Calculated properties

Q: What does HSE give for Ta6FeP2 in P-62m?
A: The density of states N(E) averaged over approximately EF ± 0.2 eV is 0.560 states/eV per atom.

Q: What does WC give for B20 PtAl (-1.6% [001] uniaxial strain)?
A: The density of states N(E) averaged over approximately EF ± 0.2 eV is 0.203 states/eV per atom.

Q: What does WC give for Ni₄AuIn in No. 12 (at 2.5 GPa)?
A: The density of states N(E) averaged over approximately EF ± 0.2 eV is 1.237 states/eV per atom.

Q: What does optB88-vdW give for Ti₂TaSiGe₅ in No. 5?
A: The density of states N(E) averaged over approximately EF ± 0.2 eV is 0.333 states/eV per atom.

Q: What does GGA-PBEsol give for ZnPbTi4N2 in P-6m2?
A: The density of states N(E) averaged over approximately EF ± 0.2 eV is 0.600 states/eV per atom.

Task: estimate the SCAN result for PdNiInSn in No. 99.
Answer: density of states N(E) averaged over approximately EF ± 0.2 eV 0.370 states/eV per atom and average vF 6.688 10⁵ m/s

Q: What does AM05 give for Hf3Ru4Zn in R-3m (+1% biaxial strain in the (0001) plane)?
A: The density of states N(E) averaged over approximately EF ± 0.2 eV is 0.505 states/eV per atom.

Q: What does HSE give for HfTaS₂Te₂ in No. 156?
A: The density of states N(E) averaged over approximately EF ± 0.2 eV is 0.430 states/eV per atom.

Q: What does HSE give for Co₂B in No. 140 (biaxially strained by -1.2% in the (001) plane)?
A: The density of states N(E) averaged over approximately EF ± 0.2 eV is 0.188 states/eV per atom, the spin polarization P close to the Fermi level is -21.44 % and the max. atomic spin moment ms is 1.626 μ_B.
Experimentally, unstrained Co2B (tetragonal CuAl2-type, I4/mcm) has an ordered moment of 0.8 μB (for Co).

Q: What does HISS give for Nb₂NiSb in No. 11 (same cell size and shape as Nb₂NiAs)?
A: The density of states N(E) averaged over approximately EF ± 0.2 eV is 0.406 states/eV per atom.

Task: estimate the DFT-LDA result for As₂Se₅ in No. 12.
Answer: density of states N(E) averaged over approximately EF ± 0.2 eV 0.074 states/eV per atom

Task: estimate the HSE result for Pt₂ZnSi₂ in No. 12.
Answer: density of states N(E) averaged over approximately EF ± 0.2 eV 0.228 states/eV per atom, G_VRH 68.44 GPa, Young's modulus (Voigt–Reuss–Hill average) 179.9 GPa, νH 0.314, longitudinal acoustic velocity (polycrystalline average) 4.877 km/s and speed of sound (shear waves, polycrystal) 2.539 km/s

Q: What does v2-sregTM give for Zn₃CuS₄ in No. 215 (+1% [111] uniaxial strain)?
A: The density of states N(E) averaged over approximately EF ± 0.2 eV is 0.634 states/eV per atom.

Q: What does HSE give for Ta₅AlC₂ in No. 187?
A: The density of states N(E) averaged over approximately EF ± 0.2 eV is 0.341 states/eV per atom.

Q: What does HSE give for Au₂CuGa in No. 123 (same cell size and shape as Pt₂CuGa)?
A: The density of states N(E) averaged over approximately EF ± 0.2 eV is 0.221 states/eV per atom and the average vF is 13.57 10⁵ m/s.

Q: What does r²SCAN give for Hf3TiIr6 in Amm2?
A: The density of states N(E) averaged over approximately EF ± 0.2 eV is 0.761 states/eV per atom.

Task: estimate the rev-vdW-DF2 result for ZrVW in Imma (+2.4% uniaxial strain along [001], other dimensions held).
Answer: density of states N(E) averaged over approximately EF ± 0.2 eV 1.208 states/eV per atom

Q: What does HSEsol give for LuIn₄ in No. 11?
A: The density of states N(E) averaged over approximately EF ± 0.2 eV is 0.384 states/eV per atom.

Task: estimate the GGA-PBEsol result for TaV2Si6 in C222 (+1.5% biaxial strain in the (001) plane).
Answer: density of states N(E) averaged over approximately EF ± 0.2 eV 0.473 states/eV per atom, ΔE vs. the undeformed cell 7.372 meV/atom and half-trace of the in-plane stress tensor (compression negative) 5.950 GPa

Q: What does vdW-DF-cx give for Sc₂AgCu₂ in No. 139?
A: The density of states N(E) averaged over approximately EF ± 0.2 eV is 0.607 states/eV per atom.

Q: What does r²SCAN give for Y₄Zn₄AlPb in No. 83?
A: The density of states N(E) averaged over approximately EF ± 0.2 eV is 0.529 states/eV per atom.

Q: What does HSE give for UCo₂Ge₂ in No. 139 (biaxially strained by +0.8% in the (001) plane)?
A: The density of states N(E) averaged over approximately EF ± 0.2 eV is 0.488 states/eV per atom, the spin polarization P close to the Fermi level is -36.33 % and the max. atomic spin moment ms is 2.083 μ_B.

Q: What does DFT-LDA give for CaPdCuGa₂ in No. 119 (at 7.5 GPa)?
A: The density of states N(E) averaged over approximately EF ± 0.2 eV is 0.500 states/eV per atom.

Task: estimate the optB88-vdW result for W₃S₂ in No. 139 (same cell size and shape as Nb₃S₂).
Answer: density of states N(E) averaged over approximately EF ± 0.2 eV 0.888 states/eV per atom

Q: What does AM05+U give for HoInSe2 in R-3m?
A: The density of states N(E) averaged over approximately EF ± 0.2 eV is 1.289 states/eV per atom, the average vF is 1.573 10⁵ m/s, the spin polarization P close to the Fermi level is -71.44 % and the max. atomic spin moment ms is 3.471 μ_B.

Q: What does r²SCAN+D3(BJ) give for 6R-TaSe2 in R3m?
A: The density of states N(E) averaged over approximately EF ± 0.2 eV is 0.602 states/eV per atom.

Q: What does HSE give for Au₂Cu₃NiGa₂ in No. 38?
A: The density of states N(E) averaged over approximately EF ± 0.2 eV is 0.266 states/eV per atom.

Task: estimate the rMS-RPBEl result for Sc₃TiPd₄ in No. 139 (biaxially strained by -2% in the (001) plane).
Answer: density of states N(E) averaged over approximately EF ± 0.2 eV 0.845 states/eV per atom

Q: What does GGA-PBEsol give for Hf₂Ti₂C₃O in No. 166 (at 15 GPa)?
A: The density of states N(E) averaged over approximately EF ± 0.2 eV is 0.360 states/eV per atom, the G_VRH is 188.8 GPa, the Young's modulus (Voigt–Reuss–Hill average) is 467.9 GPa, the single-crystal elastic constant C11 is 557.8 GPa, the single-crystal elastic constant C12 is 168.7 GPa and the single-crystal elastic constant C13 is 187.4 GPa.

Task: estimate the DFT-LDA result for a 2D sheet of TiOCl.
Answer: density of states N(E) averaged over approximately EF ± 0.2 eV 0.548 states/eV per atom

Task: estimate the TPSS result for rutile TaO₂ in No. 136 ((110) plane strained biaxially by -3.6%, remaining dimensions unchanged).
Answer: density of states N(E) averaged over approximately EF ± 0.2 eV 0.328 states/eV per atom

Task: estimate the r²SCAN result for RuPt5 in C2/m (at 16 GPa).
Answer: density of states N(E) averaged over approximately EF ± 0.2 eV 1.297 states/eV per atom, G_VRH 120.3 GPa, Young's modulus (Voigt–Reuss–Hill average) 325.2 GPa, νH 0.352, longitudinal acoustic velocity (polycrystalline average) 5.015 km/s and speed of sound (shear waves, polycrystal) 2.399 km/s